CsNi<sub>2</sub>S<sub>2</sub> (space group I4/mmm) was studied in DFT (r2SCAN) (remark: the magnetic order is undecided), where its maximum magnetic moment on an individual atom equals 0.95 μ_B, its μ<sub>0M</sub> equals 0.00 T, its magnitude of the spin polarisation P at the Fermi energy equals 0.0 % and its ferromagnetic stabilization energy relative to the lowest competing magnetic order equals -3 meV per magnetic atom.
filled skutterudite CeFe4P12 was studied in DFT (r2SCAN), where its V/N equals 14 Å3/atom.
AlHS (space group P3m1) was studied in derived from a calculation of effective masses (r²SCAN on HSE06+D3's structure, without spin-orbit coupling), where its average in-plane hole effective mass (r2SCAN) equals 3.36 m_0.
Within DFT (r2SCAN), HfAu<sub>2</sub> (space group I4/mmm) is found to have a density of 17.35 g/cc, an E<sub>compound</sub> − E<sub>competing</sub> phases of -45 meV per atom, a cohesive energy of the solid of 5.01 eV per atom and a total DOS at the Fermi energy of 0.36 per eV per atom.
Within r²SCAN+rVV10, Ag2TmAsS4 (space group P1) is found to have an enthalpy of formation of -0.9 eV per atom.
Within r²SCAN+rVV10, columbite magnesium niobate is found to have a net magnetic moment μ of 0.0 μ_B/atom.
Within r²SCAN+rVV10, NaSb<sub>7</sub>Te<sub>2</sub> (space group R-3m) is found to have a net magnetic moment μ of 0.0 μ_B/atom.
AgAuI<sub>2</sub>Cl<sub>2</sub> (space group C2/c) was studied in r²SCAN+D4, where its V/N equals 30 Å3/atom.
Within DFT-PBEsol, Ba<sub>2</sub>LaVO<sub>6</sub> (space group Cmc2<sub>1</sub>) is found to have a net magnetic moment μ of 0.0 μ_B/atom.
MgRh4Al3 (space group P4/mmm) was studied in DFT (r2SCAN), where its r2SCAN square-wire resistivity ρ (w = 8 nm, T = 300 K) equals 25.3 micro-ohm cm.
lanthanum tritelluride (space group Cmcm) was studied in r²SCAN+rVV10, where its density equals 6.70 g/cc, its E<sub>compound</sub> − E<sub>competing</sub> phases equals -12 meV per atom, its cohesive energy of the solid equals 4.19 eV per atom and its total DOS at the Fermi energy equals 0.20 per eV per atom. Experimentally, it has a density of 6.88 g/cm³ (orthorhombic (pseudotetragonal)).
Within DFT-PBE, CsK4Bi2I (space group P4/mmm) is found to have a net magnetic moment μ of 0.0 μ_B/atom.
Within DFT (r2SCAN), K<sub>2</sub>NbVO<sub>6</sub> (space group R3m) is found to have a net magnetic moment μ of 0.0 μ_B/atom.
SrSmNiO<sub>4</sub> (space group I4mm) was studied in DFT (r2SCAN), where its V/N equals 12 Å3/atom.
Within r²SCAN+rVV10, Hf<sub>2</sub>N<sub>2</sub>Cl (space group P-3m1) is found to have a density of 9.11 g/cc, a cohesive energy of the solid of 6.68 eV per atom and a total DOS at the Fermi energy of 0.459 per eV per atom.
Within Boltzmann equation in r²SCAN, CuZn<sub>2</sub>GaS<sub>4</sub> (space group Pmn2<sub>1</sub>) (temperature: 300) is found to have an average lattice thermal conductivity at 300 K (r2SCAN) of 15.7 W/(m·K).
potassium zinc phosphate (space group P6<sub>3</sub>) was studied in DFT (r2SCAN), where its ω<sub>max</sub>(Γ) without LO-TO splitting equals 1161 cm⁻¹, its wavenumber of the most intense infrared absorption band equals 1019 cm⁻¹, its strength of the most intense infrared absorption line normalised to the summed strength of all lines equals 47 %, its integrated intensity of the strongest infrared band equals 1821 km/mol per formula unit and its summed intensity of all IR-active modes per unit volume equals 38.05 km/mol per Å³.
Within DFT-PBEsol, SmMo<sub>2</sub>Si<sub>2</sub>C (space group P4/mmm) is found to have a PBEsol temperature derivative of pressure at constant volume and 300 K of 4.10 MPa/K and a PBEsol magnitude of the mean linear thermal expansivity at T = 300 K of 7.5 ppm/K.
ScZr<sub>3</sub>Ni<sub>2</sub> (space group Cmcm) was studied in DFT (r2SCAN), where its V/N equals 18 Å3/atom.
NaRa<sub>7</sub>Pt (space group I4mm) was studied in DFT (r2SCAN), where its density equals 5.29 g/cc, its E<sub>compound</sub> − E<sub>competing</sub> phases equals 35 meV per atom, its cohesive energy of the solid equals 2.10 eV per atom and its total DOS at the Fermi energy equals 0.72 per eV per atom.
Within DFT-PBEsol, Sr<sub>4</sub>Al<sub>4</sub>Si<sub>4</sub>H<sub>3</sub> (space group P3m1) is found to have a V/N of 19 Å3/atom.
Within r²SCAN+rVV10, NdPt<sub>3</sub>Be<sub>2</sub> (space group P6/mmm) (remark: 4f moments left out) is found to have a net magnetic moment μ of 0.0 μ_B/atom.
K<sub>2</sub>SiH<sub>2</sub>F<sub>4</sub> (space group Imm2) was studied in r²SCAN+rVV10, where its V/N equals 14 Å3/atom.
Within DFT (r2SCAN), lithium dititanate (space group Ccc2) is found to have a static k value of 7.
CaPdHg<sub>2</sub>In<sub>2</sub> (space group Pmma) was studied in PBEsol, Reuss's bound at 300 K, where its PBEsol Reuss bulk modulus K<sub>R</sub> at 300 K equals 55 GPa.
Na<sub>3</sub>Al<sub>2</sub>As<sub>3</sub> (space group Cmcm) was studied in DFT (r2SCAN), where its V/N equals 23 Å3/atom.
Within hybrid DFT (HSE06), cubic perovskite lead metagermanate is found to have a calculated E<sub>gap</sub> of 0.9 eV. In experiments on PbGeO3 (phase not stated), the optical gap is 3.94 eV (powder, nanostructure, flower-like microstructures of nanorods 100-300 nm wide, optical absorption edge).
Ba<sub>3</sub>Sc<sub>2</sub>O<sub>5</sub>Cl<sub>2</sub> (space group I4/mmm) was studied in DFT (r2SCAN), where its density equals 4.96 g/cc, its E<sub>compound</sub> − E<sub>competing</sub> phases equals -16 meV per atom and its cohesive energy of the solid equals 5.95 eV per atom.
L12 TiZn3 (space group Pm-3m) was studied in DFT (r2SCAN), where its ρ(300 K) equals 19 micro-ohm cm.
BaHgO<sub>2</sub> (space group P2<sub>1</sub>2<sub>1</sub>2) was studied in DFT-PBEsol, where its enthalpy of formation equals -1.6 eV per atom.
γ-glycine (aminoacetic acid) was studied in vdW-DF2, where its calculated E<sub>gap</sub> equals 4.9 eV. Experiment gives C2H5O2N (P32) an optical gap of 4.86 eV (UV-vis transmission).
Within hybrid DFT (HSE06), NbSeS<sub>2</sub> (space group P-1) is found to have a calculated E<sub>gap</sub> of 0.6 eV.